When PtNiSi (P-62m) is measured, the band gap is 0 eV (metallic, no gap). Calculations on PtNiSi [P4/nmm] with HSE yield a calculated bandgap of 0.00 eV.

Calculations on ordered Ga0.5Al0.5Se [P-6m2, No. 187] with r2SCAN+D3(BJ) yield a crystal density of 4.284 g/cm^3, an average nearest-neighbour interatomic distance of 2.443 angstrom, an a of 3.747 angstrom, a lattice constant c of 16.23 angstrom and a mean Se-site bond distance (CN = 3) of 2.449 angstrom.

With r²SCAN, we obtain for NiFeF6 [R-3, No. 148] a formation enthalpy of -2.24 eV per atom.

With SevenNet-l3i5 (machine-learned potential), we obtain for Lu4NO3 [Pm-3m] a lowest zone-center optical phonon frequency (negative if imaginary) of 110.3 cm⁻¹.

Calculations on C6H10S2 [P21/c, No. 14] (+1.5% biaxial strain in the (001) plane, other dimensions held) with rVV10 yield a calculated bandgap of 3.11 eV.

With r²SCAN, we obtain for GaBPAs [Pmm2, No. 25] a formation enthalpy of -0.17 eV per atom.

Calculations on cubic Hf3N4 [I-43d] (-1.5% biaxial strain in the (110) plane) with r²SCAN yield an E_strained − E_unstrained of 6.516 meV per atom and a ⟨σ_∥⟩ (tension positive) of -6.708 GPa.

With GGA-PBEsol, we obtain for Ag2LaO4 [I41/a, No. 88] (+1.5% biaxial strain in the (001) plane) an E_strained − E_unstrained of 2.817 meV per atom and a ⟨σ_∥⟩ (tension positive) of 2.443 GPa.

Calculations on YGeTaO6 [P312] (-3% biaxial strain in the (0001) plane) with N12 yield a hole effective mass (harmonic mean over directions) of 2.129 m_0, a median energy of optical transitions of 9.088 eV, an E_strained − E_unstrained of 25.39 meV per atom and a ⟨σ_∥⟩ (tension positive) of -11.23 GPa.

With r²SCAN, we obtain for MnP-type MoAs [Pnma] a cell volume per atom of 16.3 Å³ per atom.

Calculations on Zn2Cd2S2SeTe [Amm2] with PET-OMat-S (machine-learned potential) yield a formation enthalpy of -0.60 eV per atom.

With r²SCAN, we obtain for TiCrMn2S6 [R3, No. 146] (remark: not the ground state) a cell volume per atom of 18.0 Å³ per atom.

With SevenNet-l3i5 (machine-learned potential), we obtain for Ni4Fe3Mo2 [C2/m, No. 12] a formation enthalpy of -0.07 eV per atom.

Calculations on NiSrP6 [C2/m, No. 12] with r²SCAN yield a mean Ni-site bond distance (CN = 4) of 2.242 angstrom.

Calculations on AgRb2AsF6 [Fm-3m, No. 225] (on the lattice of Rb2AgRuF6) with r²SCAN yield an average nearest-neighbour interatomic distance of 2.273 angstrom and a mean As-site bond distance (CN = 6) of 2.030 angstrom.

With EAM (force field), we obtain for Co2Fe7 [P-3m1, No. 164] (remark: without LO-TO splitting) a highest Γ-point phonon frequency of 284 cm⁻¹.

With r²SCAN, we obtain for MgMoMn2B4 [Pmmm] a mean density of states in a window of roughly ±0.2 eV centred on E_F of 0.433 states/eV per atom, a Hill-averaged shear modulus G_H of 145.3 GPa, a Hill Young's modulus E_H of 349.6 GPa, a Hill-averaged Poisson ratio of 0.202, a longitudinal sound velocity v_l (polycrystalline) of 8.106 km s⁻¹ and a transverse sound velocity v_t of the polycrystalline aggregate of 4.951 km s⁻¹.

Calculations on TiFe3In2 [P4/mmm] with GGA-PBEsol yield a DOS spin polarization near E_F of -54.79 % and a highest spin moment of any atom of 2.260 μ_B.

With HSE, we obtain for Mg2PN3 [Cmce] a threshold energy for strong absorption (10 per micrometer) of 6.384 eV, a reflectance at 589 nm of 12.01 %, a refractive index at 589 nm of 2.061, an extinction coefficient κ (λ = 589 nm) of 0.000, a refractive index at 193 nm of 2.736 and an extinction coefficient κ (λ = 193 nm) of 0.163.

Calculations on SnSTe [P21/m, No. 11] with PET-OMAD-S (machine-learned potential) (remark: doubtful: it includes the strain energy of another functional's geometry) yield a ΔE relative to P2/m of -31.66 meV per atom.

With PET-MAD-S 1.6 (machine-learned potential), we obtain for ZnSnPbSe3 [I4mm, No. 107] (at 3 GPa) a cell volume per atom of 24.6 Å³ per atom.

Calculations on Fe13Ge3 [Pm-3m] (+0.75% uniaxial strain along [110]) with r²SCAN yield a mean density of states in a window of roughly ±0.4 eV centred on E_F of 0.634 states/eV per atom, a DOS spin polarization near E_F of -44.54 %, a highest spin moment of any atom of 2.885 μ_B, an E_strained − E_unstrained of -0.176 meV per atom and a σ_uniaxial (tensile > 0) of -0.048 GPa.

With r2SCAN+D3(BJ), we obtain for TaTi2S2Se4 [P3m1, No. 156] a formation enthalpy of -1.17 eV per atom.

With r²SCAN, we obtain for Al3CuP2S2 [P-4m2, No. 115] a Debye characteristic temperature from elastic data of 479.0 K.